First-principles data

- TaNb2O3 in P4/mmm: DFT (r2SCAN) bulk modulus 268 GPa
- InAl4N5 in I-4m2: DFT (r2SCAN) volume 11.3 Å³/atom
- LaRhPdSn2 in P21/m, #11: DFT (r2SCAN) density 8.70 g/cm³, energy above competing phases -9 meV/atom, cohesive energy 4.84 eV/atom, states at Fermi level 0.56 per eV per atom
- (111) Pu2C3-type La2C3 surface: DFT (r2SCAN) (remark: perhaps lowered by a distortion) surface energy 1.03 J/m2
- Mg2Al3CrS8 in R-3m, #166: DFT (r2SCAN) density 2.76 g/cm³, energy above competing phases 11 meV/atom, cohesive energy 4.30 eV/atom
- LiMg4Cu4Ge4 in P-42m: r2SCAN+rVV10 calculated band gap 0.00 eV
- MoTc2Si in P4/mmm, #123: DFT (PBEsol) volume 13.7 Å³/atom
- fluorite-type BiO2: DFT (r2SCAN) root-mean-square Fermi velocity 3.04 10⁵ m/s, plasma frequency along a 3.49 eV, plasma frequency along b 3.49 eV, plasma frequency along c 3.49 eV
- LiSi2C2 in R-3m, #166: DFT (r2SCAN) magnetic moment 0.00 μB/atom
- LuCuTe2 in P3m1, #156: DFT (r2SCAN) magnetic moment 0.00 μB/atom
- YAl2N3 in Cmc21: DFT (r2SCAN) largest coupling of a longitudinal thickness vibration 6.0 %, largest longitudinal piezoelectric strain coefficient 8.9 pC/N, largest longitudinal piezoelectric stress coefficient 1.66 C/m², largest transverse coefficient e31,f of a clamped film 1.56 C/m², largest longitudinal piezoelectric voltage coefficient 53.0 mV m/N, largest harvesting figure e31,f²/ε 15.7 GPa
- (01-18) Mg2HfTiN4 surface in R-3m, #166: DFT (r2SCAN) ionization potential 4.24 eV
- SrZn2Sb2 in P-3m1, (01-13) surface: r2SCAN+rVV10 surface energy 0.61 J/m2
- ScGaN2 in Pmc21, #26: DFT (r2SCAN) static dielectric constant 12.3
- BeB2O4 in R-3, #148, temperature: 300: Boltzmann equation in r2SCAN mean lattice thermal conductivity at 300 K by the Boltzmann equation in r2SCAN 97.14 W/(m K), lattice thermal conductivity in its worst direction at 300 K by the Boltzmann equation in r2SCAN 81.20 W/(m K), ratio of the best direction's lattice thermal conductivity to the worst's at 300 K by the Boltzmann equation in r2SCAN 1.59, mean width of the phonons, as a share of their frequency, at 300 K by the Boltzmann equation in r2SCAN 0.22 %, share of the lattice thermal conductivity that is tunnelling between modes at 300 K by the Boltzmann equation in r2SCAN 1.15 %
- Y3BiSb2 in Immm, spin-orbit: if heavy: the Boltzmann equation for a metal (on r2SCAN's electron-phonon coupling, with PBEsol's spin-orbit correction) phonon-limited resistivity at 300 K 29.73 μΩ cm, phonon-limited resistivity at 300 K along the best direction in r2SCAN, with any correction for spin-orbit coupling 29.26 μΩ cm, ratio of the highest to the lowest resistivity by direction in r2SCAN, with any correction for spin-orbit coupling 1.04, mean free path of electrons at 300 K in r2SCAN, with any correction for spin-orbit coupling 26.0 nm, Drude lifetime of the electrons at 300 K in r2SCAN, with any correction for spin-orbit coupling 39.0 fs, resistivity at 300 K of a square wire 8 nm wide in r2SCAN, with any correction for spin-orbit coupling 101.4 μΩ cm
- CuB2O4 in I-42d: DFT (r2SCAN) volume 8.8 Å³/atom [measured: volume = 8.90 Å³/atom (diffraction)]
- (32-1) Cd4In8Sn4AsP15 surface in Cm, #8: r2SCAN+rVV10 surface energy 0.84 J/m2
- BaBe3O4 in P-62c: hybrid DFT (HSE06) calculated band gap 5.88 eV
- (100) BiSbTe3 surface in C2/m, #12: r2SCAN+rVV10 surface energy 0.20 J/m2
- Fe3Co2NiSi2 in P-4m2, #115, temperature: 600: DFT (r2SCAN) share of the heat-carrying phonons' scattering that is by four-phonon collisions at 600 K by the Boltzmann equation in r2SCAN 9.0 %, free path beyond which half of the heat is carried at 600 K by the Boltzmann equation in r2SCAN 8.6 nm
- TiO2(B) in C2/m: hybrid DFT (HSE06) calculated least direct gap 4.58 eV [measured: TiO2 (anatase, I41/amd): smallest direct gap = 3.5 eV]
- NaCaIn4N4 in P2/m, #10, start: r²SCAN: G0W0@r2SCAN quasiparticle weight Z at the Fermi level by G0W0 from r2SCAN 0.63, narrowing of the bands at the Fermi level by G0W0 from r2SCAN -3 %, occupied bandwidth by G0W0 from r2SCAN 6.44 eV
- 2H-LiNbS2: G0W0@r2SCAN complexity factor of the electrons by G0W0 6, electron mass by G0W0, in the lightest direction 0.50 mₑ, electron mass by G0W0, in the heaviest direction 0.68 mₑ, assured complexity factor of the electrons by G0W0 6, assured density-of-states mass of the electrons by G0W0 2.00 mₑ